Calculated properties

compound  symmetry  functional  bulk modulus [GPa]  experiment
W  Im-3m  rev-vdW-DF2  322  bulk modulus = 323 GPa
Hf4Mo2CN5  P-3m1  PET-OMAD-S (machine-learned potential)  272  -